{"compound": "Sn2GeS2Se4", "space_group": "Cm", "system": "sheet, 2-layer slab", "method": "r2SCAN+D3(BJ)", "calculated band gap [eV]": 0.54}
{"compound": "ordered Ga0.8Al0.2P", "system": "(100) film, roughly 9 Å in thickness, a {310} face of the cubic parent, outermost gallium substituted with indium", "method": "RPBE+D3+SOC", "calculated band gap [eV]": 1.29}
{"compound": "CsSrBr3(1 0 0)", "space_group": "Pnma", "system": "film thickness 16.8 Å", "method": "DFT (PBEsol)", "calculated band gap [eV]": 4.12}
{"compound": "YScTaNbO8", "space_group": "P2", "method": "GW (G₀W₀@PBE)", "calculated band gap [eV]": 5.45}
{"compound": "GeSb2Te4", "space_group": "R3m", "system": "sheet, 2-layer slab", "method": "RPBE", "remark": "doubtful: so small a gap may close between the k-points", "calculated band gap [eV]": 0.05}
{"compound": "TaFeBi", "space_group": "F-43m", "method": "DFT-LDA", "calculated band gap [eV]": 0.89}
{"compound": "B3NP2(1 0 0)", "space_group": "Imm2", "system": "film thickness 7.5 Å", "method": "DFT (PBEsol)", "calculated band gap [eV]": 0.83}
{"compound": "HfZrGeSiO8", "space_group": "I-4", "method": "HSE06@PBE", "calculated band gap [eV]": 6.41}
{"compound": "ordered Zn0.25Cd0.75S", "space_group": "P-43m", "method": "GLLB-SC", "calculated band gap [eV]": 2.70}
{"compound": "ordered Mg0.5Zn0.5O(0 1 0)", "space_group": "C2/m", "system": "film thickness 6.1 Å", "method": "HSE06@PBE", "calculated band gap [eV]": 2.67, "experimental value": "Mg0.5Zn0.5O (alloy, P63mc): band gap = 4.5 eV (film)"}
{"compound": "YTaBr2Cl6", "space_group": "P1", "method": "HSE06@PBE", "calculated band gap [eV]": 2.99}
{"compound": "InGaAlAs3", "system": "(010) film, about 10 Å thick ({100} on the underlying tetragonal axes)", "method": "HSE06@PBE", "calculated band gap [eV]": 1.43}